Computed values

* VZr2CN2 [Immm]: PBEsol volume per atom 11 Å^3/atom
* SiGeC14 [Imm2]: GFN1-xTB (tight binding) volume per atom 7 Å^3/atom
* Mg5Cd2O7 [C2/m], biaxially strained by -3% in the (001) plane: HSE06 calculated VBM–CBM gap 3.3 eV
* AsAlO3 [R3m], pressurized to 6 GPa: r2SCAN calculated minimum direct band gap 4.789 eV
* La3Si2N3O4 [Immm], biaxially strained by +0.75% in the (001) plane: PBE unit-cell parameter a 3.669 Å, lattice constant b 3.755 Å, c lattice constant 21.20 Å, density ρ 6.584 g/cc, nearest-neighbor distance averaged over all atoms 2.107 Å, shortest Si nearest-neighbour distance 1.772 Å
* hcp Zr, uniaxially strained by -0.5% along [0001]: EAM (force field) (remark: without LO-TO splitting) maximum zone-center phonon frequency (no LO-TO splitting) 181 cm^-1
* 1T-HfS2 [P-3m1], -1.5% biaxial strain in the (0001) plane: PBE+D3(BJ) energy relative to the unstrained structure 5.571 meV atom⁻¹, average in-plane stress (σxx + σyy)/2 (tensile > 0) -2.719 GPa
* HfOS [P2_13]: PBEsol B0 154 GPa
* CrFeCoAg [F-43m]: PBEsol density ρ 8.649 g/cc, nearest-neighbor distance averaged over all atoms 2.578 Å, unit-cell parameter a 5.953 Å, mean Ag-site bond distance (CN = 8) 2.578 Å
* La3NbO7 [Cmcm], +3% biaxial strain in the (001) plane: PET-OMat-S+D3(BJ) (machine-learned potential) volume per atom 16 Å^3/atom [observed: unstrained La3NbO7 (Cmcm): volume = 15.01 Å³/atom (diffraction)]
* MgO: LDA (VWN) calculated VBM–CBM gap 4.7 eV [observed: band gap = 7.8 eV]
* ordered Cd0.875Hg0.125Se [Cm]: Stillinger-Weber (force field) volume per atom 28 Å^3/atom
* CaSrHf2O6 [P4/mmm], pressurized to 12 GPa: SevenNet-l3i5 (machine-learned potential) volume per atom 13 Å^3/atom
* HgSn3S4 [R-3m]: PBE (remark: doubtful: the gap is so narrow that the bands may be crossed or inverted) calculated minimum direct band gap 0.139 eV
* bcc Fe: PBEsol Debye characteristic temperature from elastic data 520.6 K [observed: Debye temperature = 467 K (bulk Fe, approximate value)]
* Ga3AlAs3Sb [P3m1], biaxially strained by +1.2% in the (10-10) plane: GFN1-xTB (tight binding) volume per atom 25 Å^3/atom
* MnFeCo3Pd3 [P4mm]: PBEsol density of states within about 0.2 eV of the Fermi energy 0.990 states/eV per atom, spin polarisation in the vicinity of the Fermi level -35.31 %, largest single-site spin moment (m_max) 3.249 μ_B
* BaSnP2O8 [C2/m]: PBE+D3 electron band mass 0.69 m_0
* InI [Pm-3m]: r2SCAN electron band mass 0.29 m_0
* FeSbO4 [F222]: PBEsol E_f -1.4 eV atom⁻¹
* Hf3CN2 [C2/m]: optB88-vdW density of states within about 0.4 eV of the Fermi energy 0.244 states/eV per atom
* MnFePt3Ni3 [P-4m2]: MACE-MPA-0 (machine-learned potential) E_f -0.3 eV atom⁻¹
* NbW3C2N2 [Pmm2], biaxially strained by +2% in the (001) plane: PET-OMat-S (machine-learned potential) volume per atom 11 Å^3/atom
* Ti4Al2CP [P-3m1]: MACE-MPA-0 (machine-learned potential) volume per atom 15 Å^3/atom